DFT (LDA) predicts that orthorhombic AgScSe2 (space group #19) has a calculated smallest direct gap of 0.700 eV. HSE06@PBE gives triclinic GeHfO8Zr2 (space group #1) (-0.75% uniaxial strain along [100]) a calculated smallest direct gap of 5.891 eV. DFT (r2SCAN) gives orthorhombic Cl3CsPb (space group #38) a calculated smallest direct gap of 2.717 eV. rev-vdW-DF2 gives SnBi4Te7 (space group P-3m1) (+2.4% biaxial strain in the (0001) plane) a calculated smallest direct gap of 0.195 eV. HSE06@PBE gives monoclinic Ag2CO3 (space group #11) (+1.5% biaxial strain in the (100) plane) a calculated smallest direct gap of 2.580 eV. revPBE predicts that Ru4GeSi3 (space group R3) has a calculated smallest direct gap of 0.291 eV. hybrid DFT (HSE06) gives trigonal Cd5HgSe2Te4 (space group #156) a calculated smallest direct gap of 0.659 eV. DFT (r2SCAN) gives a two-dimensional (2D) nanosheet of HfSTe (+2.4% biaxial strain in its plane) a calculated smallest direct gap of 1.026 eV. Experimentally, Ga0.75Al0.25N (alloy, P63mc) has a band gap of 3.95 eV (film, 106 nm, 300 K, spectroscopic ellipsometry). HSE06@PBE predicts that cubic ordered Ga0.75Al0.25N (space group #215) (+1% uniaxial strain along [111], other dimensions held) has a calculated smallest direct gap of 3.543 eV. PBE0@PBE predicts that trigonal AsGa3P2 (space group #156) has a calculated smallest direct gap of 2.808 eV. Measurements on unstrained F2Zn (P42/mnm) find a band gap of 7.0 eV. PBEsol0 gives rutile F2Zn (space group #136) (+0.75% shear strain between [001] and [100]) a calculated smallest direct gap of 6.698 eV. DFT-PBEsol predicts that pyrochlore Lu2O7Ti2 (space group #227) has a calculated smallest direct gap of 2.606 eV. Experimentally, BN (hexagonal layered, P63/mmc) has a smallest direct gap of 6.36 eV (film, 300 K, photocurrent excitation spectroscopy). GW (G₀W₀@PBE) gives h-BN (space group P63/mmc) (+3% uniaxial strain along [1-100], other dimensions held) a calculated smallest direct gap of 4.910 eV. HSE06@PBE gives SnGe3O8 (space group Immm) (+1.6% uniaxial strain along [010], other dimensions held) a calculated smallest direct gap of 2.812 eV. GW (G₀W₀@PBE) predicts that LaTaO4 (space group P-4m2) (at 2.5 GPa) has a calculated smallest direct gap of 3.660 eV. mBJ gives orthorhombic O6Pb2TiZr (space group #38) (+2.25% biaxial strain in the (001) plane, other dimensions held) a calculated smallest direct gap of 2.939 eV.